[HSE06] indium gallium aluminum arsenide In₂Ga₃AlAs₆ [Cm], +1.5% biaxial strain in the (001) plane: calculated smallest direct gap = 0.846 eV
[PBEsol] lanthanum lutetium scandium oxide La₄LuSc₃O₁₂ [P1̄], +4.5% shear strain between [010] and [100]: calculated smallest direct gap = 3.770 eV
[HSE03] Cd2SnMgO4 [P4mm], at 5 GPa: calculated smallest direct gap = 1.724 eV
[PBEsol] barium strontium zirconium oxide BaSrZr₂O₆ [P4/mmm], at 4.5 GPa: calculated smallest direct gap = 3.332 eV
[LAK] hafnium zirconium titanium oxide HfZr₂TiO₈ [P4̄m2]: calculated smallest direct gap = 2.873 eV
[LDA] tin lead oxide SnPbO₂ [Cmc2₁]: calculated smallest direct gap = 1.624 eV
[PBEsol] yttrium orthoaluminate [R32]: calculated smallest direct gap = 4.256 eV
[r2SCAN+rVV10] zirconium palladium sulfide ZrPdS₄ [P2/m]: calculated smallest direct gap = 0.693 eV
[WC] silver copper sulfide [Cmcm], at 5 GPa: calculated smallest direct gap = 0.796 eV [measured: AgCuS (room-temperature orthorhombic (beta), Cmc21) at ambient pressure: band gap 1.25 eV (powder, 300 K, diffuse reflectance)]
[HSE06] barium hafnium titanium oxide BaHfTi₂O₇ [Imma], at 4 GPa: calculated smallest direct gap = 4.133 eV
[HSE06@PBE] alane [R3̄c], +2% uniaxial strain along [0001], other dimensions held: calculated smallest direct gap = 3.111 eV [measured: unstrained AlH3 (R-3c): optical gap 3.72 eV (powder, UV-vis diffuse reflectance absorption edge)]
[HSE03] wurtzite cadmium telluride [P6₃mc]: calculated smallest direct gap = 1.337 eV [measured: CdTe (P63mc): band gap 1.47 eV (film, UV-Vis absorption)]